Q: What does r²SCAN+U give for Br1 Cr1 O1 in #59?
A: The ΔHf is -1.71 eV atom⁻¹.

Task: estimate the HSE06, on the structure from r²SCAN+rVV10 result for Mg5 S4 Se1 in #166.
Answer: ε∞ (HSE06) 5.14

Task: estimate the r²SCAN+U+rVV10 result for Cu1 F5 Mn1 in #15.
Answer: largest atomic magnetic moment 3.29 Bohr magnetons, magnetisation μ0M 0.00 T and energy gain of the FM state over the most stable alternative spin configuration -26 meV per magnetic atom

Q: What does r2SCAN give for La1 O6 Sr1 V2 in #225?
A: The bulk modulus K is 201 GPa.

Q: What does r2SCAN give for Hg3Au2S4 in Pban?
A: The calculated min. direct gap is 2.08 eV.

Q: What does r²SCAN+rVV10 give for As1 Sb3 Sr2 Zn2 in #107?
A: The ρ is 5.92 g/cm3, the cohesion energy is 3.06 eV atom⁻¹ and the DOS(EF) is 0.105 per eV per atom.

Q: What does r²SCANh give for Cu1 Dy1 S2 in #62 (remark: 4f levels left out)?
A: The calculated electronic band gap is 2.54 eV.

Task: estimate the r2SCAN result for Li1 Mg1 Ni1 Sn1 in #216.
Answer: ρ 5.65 g/cm3, energy above the convex hull of competing phases -19 meV per atom, cohesion energy 3.14 eV atom⁻¹ and DOS(EF) 0.32 per eV per atom

Task: estimate the PBE result for Pd3 Pt4 Rh1 in #139.
Answer: ρ 16.36 g/cm3, cohesion energy 4.89 eV atom⁻¹ and DOS(EF) 2.04 per eV per atom

Task: estimate the PBEsol+DMFT at 600 K result for Cl6 Tl4 V1 in #229.
Answer: magnetic-ion share of the DOS at whichever edge of that gap has the smaller share 2 %

Task: estimate the PBE result for HfMo2 in Fd-3m.
Answer: volume 18.1 A^3/atom
Measurements on HfMo2 (Fd-3m) find a volume of 17.90 Å³/atom (diffraction).

Task: estimate the r2SCAN result for Gd2Pt2Zn in Cmmm.
Answer: total magnetic moment per atom 0.00 μB/atom

Q: What does r²SCAN+rVV10 give for C1 O1 Yb1 in #12?
A: The volume is 13.3 A^3/atom.

Task: estimate the r2SCAN result for K1 La1 O6 Ru2 in #44.
Answer: ρ 6.52 g/cm3, energy above the convex hull of competing phases 7 meV per atom, cohesion energy 5.36 eV atom⁻¹ and DOS(EF) 0.26 per eV per atom

Task: estimate the r²SCAN+rVV10 result for Ge1 Pt2 Y1 in #194.
Answer: ΔHf -1.03 eV atom⁻¹

Task: estimate the r²SCAN+rVV10 result for P1 S4 Tl3 in #12.
Answer: total magnetic moment per atom 0.00 μB/atom

Q: What does r²SCAN+rVV10 give for Be4 I1 La2 Os4 in #139?
A: The ρ is 10.19 g/cm3, the cohesion energy is 5.78 eV atom⁻¹ and the DOS(EF) is 0.51 per eV per atom.

Task: estimate the G0W0@r²SCAN, before the exciton result for Ba3V2O8 in R-3m.
Answer: calculated QP gap Eg (G₀W₀, no e–h interaction) 6.15 eV

Q: What does r2SCAN give for Fe1 O2 Rb1 in #19?
A: The total magnetic moment per atom is 0.00 μB/atom.

Q: What does r2SCAN give for TiMo2C3 in P63/mmc?
A: The ΔHf is -0.49 eV atom⁻¹.

Q: What does r²SCAN+rVV10 give for HgZn2Br6 in C2/m?
A: The ρ is 4.68 g/cm3 and the cohesion energy is 2.24 eV atom⁻¹.

Task: estimate the PBE result for Hf1 Mg1 O6 Ta2 in #1.
Answer: ρ 9.38 g/cm3, cohesion energy 6.78 eV atom⁻¹ and DOS(EF) 0.08 per eV per atom

Task: estimate the PBE force theorem result for Br1 F2 Fe1 in #129 (transition: Néel).
Answer: Curie–Weiss temperature from the magnetic force theorem -1020 K, spin-wave bandwidth (magnetic force theorem) 121 meV and magnon velocity from the magnetic force theorem 48.4 km/s

Task: estimate the r²SCAN+rVV10 result for Mn4Fe2AlSi in P-4m2.
Answer: ρ 6.61 g/cm3, cohesion energy 4.24 eV atom⁻¹ and DOS(EF) 0.269 per eV per atom